{"compound": "tetragonal rubidium sodium sulfide RbNaS", "space_group": "P4/nmm, tetragonal", "method": "r2SCAN meta-GGA", "optical dielectric constant calculated with r2SCAN": 3.31}
{"compound": "MgGeO3", "space_group": "C2/m", "method": "r2SCAN meta-GGA", "optical dielectric constant calculated with r2SCAN": 3.18}
{"compound": "orthorhombic thallium indium bromide TlIn3Br4", "space_group": "Amm2, orthorhombic", "method": "r2SCAN meta-GGA", "optical dielectric constant calculated with r2SCAN": 6.63}
{"compound": "monoclinic LiAsH2", "space_group": "C2, monoclinic", "method": "r2SCAN meta-GGA", "optical dielectric constant calculated with r2SCAN": 4.13}
{"compound": "monoclinic CdZn2PBr3", "space_group": "Pm, monoclinic", "method": "r2SCAN meta-GGA", "optical dielectric constant calculated with r2SCAN": 4.61}
{"compound": "tetragonal copper gallium tin sulfide CuGaSnS4", "space_group": "I-4, tetragonal", "method": "r2SCAN meta-GGA", "optical dielectric constant calculated with r2SCAN": 7.04}
{"compound": "monoclinic barium lanthanum tantalum oxide Ba2LaTaO6", "space_group": "C2/m, monoclinic", "method": "r2SCAN meta-GGA", "optical dielectric constant calculated with r2SCAN": 4.31}
{"compound": "LiBiO2", "space_group": "Ibam", "method": "r2SCAN meta-GGA", "optical dielectric constant calculated with r2SCAN": 4.75}
{"compound": "rhombohedral Sc2(CN2)3", "space_group": "R32, rhombohedral", "method": "r2SCAN meta-GGA", "optical dielectric constant calculated with r2SCAN": 4.36}
{"compound": "tetragonal Bi2OS2", "space_group": "P4/nmm, tetragonal", "method": "r2SCAN meta-GGA", "optical dielectric constant calculated with r2SCAN": 13.43}
{"compound": "YZn3N3", "space_group": "P63/mmc", "method": "r2SCAN meta-GGA", "optical dielectric constant calculated with r2SCAN": 7.42}
{"compound": "orthorhombic LiAl7Si2N10", "space_group": "Pca2_1, orthorhombic", "method": "r2SCAN meta-GGA", "optical dielectric constant calculated with r2SCAN": 4.16}
{"compound": "CaMgSn2O6", "space_group": "R3", "method": "r2SCAN meta-GGA", "optical dielectric constant calculated with r2SCAN": 3.62}
{"compound": "hexagonal copper rhodium oxide CuRhO2", "space_group": "P6_3/mmc, hexagonal", "method": "r2SCAN meta-GGA", "optical dielectric constant calculated with r2SCAN": 9.72}
{"compound": "hexagonal RhBO3", "space_group": "P6_3/m, hexagonal", "method": "r2SCAN meta-GGA", "optical dielectric constant calculated with r2SCAN": 5.53}
{"compound": "monoclinic bismuth gallium oxide BiGaO3", "space_group": "Cm, monoclinic", "method": "r2SCAN meta-GGA", "optical dielectric constant calculated with r2SCAN": 5.07}
{"compound": "orthorhombic strontium hafnium sulfide SrHfS3", "space_group": "Pnma, orthorhombic", "method": "r2SCAN meta-GGA", "optical dielectric constant calculated with r2SCAN": 6.53}
{"compound": "rhombohedral potassium silver chloride K3AgCl4", "space_group": "R3m, rhombohedral", "method": "r2SCAN meta-GGA", "optical dielectric constant calculated with r2SCAN": 2.54}
{"compound": "trigonal calcium indium phosphide CaIn3P3", "space_group": "P3m1, trigonal", "method": "r2SCAN meta-GGA", "optical dielectric constant calculated with r2SCAN": 10.03}
{"compound": "monoclinic AsPO4", "space_group": "P2_1, monoclinic", "method": "r2SCAN meta-GGA", "optical dielectric constant calculated with r2SCAN": 3.18}
{"compound": "rock-salt ScN", "space_group": "Fm-3m, cubic", "method": "r2SCAN meta-GGA", "optical dielectric constant calculated with r2SCAN": 10.27, "measured": "ScN (Fm-3m): electronic permittivity = 8.3 (film, spectroscopic ellipsometry)"}
{"compound": "orthorhombic CsAu2PS4", "space_group": "I222, orthorhombic", "method": "r2SCAN meta-GGA", "optical dielectric constant calculated with r2SCAN": 4.94}
{"compound": "monoclinic Ca2GaSbO6", "space_group": "P2_1/c, monoclinic", "method": "r2SCAN meta-GGA", "optical dielectric constant calculated with r2SCAN": 3.93}
{"compound": "hexagonal thallium tantalum oxide Tl3TaO4", "space_group": "P6_3, hexagonal", "method": "r2SCAN meta-GGA", "optical dielectric constant calculated with r2SCAN": 4.93}